Simulation summary

formula	symmetry	system	method	remark	result	experiment
VSiC2	P6_3mc, #186	same cell size and shape as ZrSiC2	r²SCAN	-	total density of states (TDOS) at E_F 0.564 states/eV per atom; spin polarization around the Fermi energy 100 %; largest single-site spin moment (m_max) 0.907 μB	-
ZrNbC2	R-3m	-1.5% uniaxial strain along [0001]	optB88-vdW	-	total density of states (TDOS) at E_F 0.321 states/eV per atom; mean carrier speed at the Fermi energy 6.595 10⁵ m/s	-
2H-silver nickel oxide	P6_3/mmc, #194	-	PBEsol	-	total density of states (TDOS) at E_F 0.589 states/eV per atom; spin polarization around the Fermi energy 61.64 %; largest single-site spin moment (m_max) 0.584 μB	AgNiO2 (2H hexagonal, charge-ordered sqrt3 x sqrt3 cell, P6322): ordered moment 1.522 μB (for Ni, 4 K, neutron powder diffraction)
BaCaTiNbO6	P4mm, #99	-	AM05	-	total density of states (TDOS) at E_F 0.216 states/eV per atom	-
TiV	Cmmm, #65	-	PBEsol	-	total density of states (TDOS) at E_F 2.072 states/eV per atom; mean carrier speed at the Fermi energy 2.975 10⁵ m/s	-
TaGeSi	I4mm, #107	-2% strain applied along the [110] axis	r²SCAN	-	total density of states (TDOS) at E_F 0.255 states/eV per atom; mean carrier speed at the Fermi energy 8.319 10⁵ m/s; strain energy 7.611 meV per atom; uniaxial stress (tension positive) -8.107 GPa	-
ordered Ge0.25Sn0.375Si0.375	R3m, #160	at 2 GPa	PBE+D3(BJ)	-	total density of states (TDOS) at E_F 0.028 states/eV per atom	-
TlInNP	R3m, #160	at 3 GPa	PBE	-	total density of states (TDOS) at E_F 0.188 states/eV per atom	-
vanadium(III) nitride	P6_3mc, #186	at 9 GPa	PBE	-	total density of states (TDOS) at E_F 0.410 states/eV per atom; mean carrier speed at the Fermi energy 2.365 10⁵ m/s	-
RePdAgIn	F-43m, #216	at 4 GPa	PBEsol	-	total density of states (TDOS) at E_F 0.637 states/eV per atom; mean carrier speed at the Fermi energy 3.927 10⁵ m/s; spin polarization around the Fermi energy -7.35 %	-
TiN	P63/mmc	on the lattice of MoN	PBE	-	total density of states (TDOS) at E_F 0.560 states/eV per atom; spin polarization around the Fermi energy 16.64 %; largest single-site spin moment (m_max) 0.334 μB	-
GaAs	P63/mmc	at 12 GPa	PBEsol	-	total density of states (TDOS) at E_F 0.364 states/eV per atom	-
PtNi3	Pm-3m	on the lattice of MnNi3	PBEsol	-	total density of states (TDOS) at E_F 1.671 states/eV per atom; spin polarization around the Fermi energy -60.46 %; largest single-site spin moment (m_max) 0.554 μB	-
Pb2HfNbO6	P4/mmm, #123	-	PBE	-	total density of states (TDOS) at E_F 0.421 states/eV per atom; Voigt–Reuss–Hill shear modulus 55.73 GPa; isotropic Young's modulus in the Voigt–Reuss–Hill (VRH) scheme 150.7 GPa; c11 309.2 GPa; c12 98.62 GPa; c13 104.9 GPa	-
Pb2HgH6	I4/mmm, #139	-	PBE	-	total density of states (TDOS) at E_F 0.173 states/eV per atom	-
ZrN	Fm-3m	at 9 GPa	AM05	-	total density of states (TDOS) at E_F 0.315 states/eV per atom; mean carrier speed at the Fermi energy 10.75 10⁵ m/s	-
MnWCoNi	Fmmm, #69	-	vdW-DF-cx	-	total density of states (TDOS) at E_F 1.335 states/eV per atom	-
InGaSbAs	R3m	-	r²SCAN	-	total density of states (TDOS) at E_F 0.065 states/eV per atom	-
cubic SrNbO3	-	+2.4% biaxial strain in (001), no Poisson relaxation	AM05	doubtful: the k-mesh, or the interpolation on it, may be too coarse	total density of states (TDOS) at E_F 0.267 states/eV per atom	-
LaYPt4Ga4	P4mm	-	PBE	doubtful	total density of states (TDOS) at E_F 0.680 states/eV per atom	-
Ti6BSi2	P-62m, #189	+3% shear deformation between [1-100] and [0001]	PBE	-	total density of states (TDOS) at E_F 0.613 states/eV per atom; strain energy 4.869 meV per atom; σ_shear 3.529 GPa	-
PtNiGe2	Pmn2_1, #31	+3% strain applied along the [001] axis	PBEsol	-	total density of states (TDOS) at E_F 0.379 states/eV per atom	-
La2RuAlO6	P4/mmm	-	PBE	-	total density of states (TDOS) at E_F 0.366 states/eV per atom	-
PdAg	P-6m2, #187	same cell size and shape as AuAg	PBE	-	total density of states (TDOS) at E_F 0.571 states/eV per atom; mean carrier speed at the Fermi energy 5.559 10⁵ m/s	-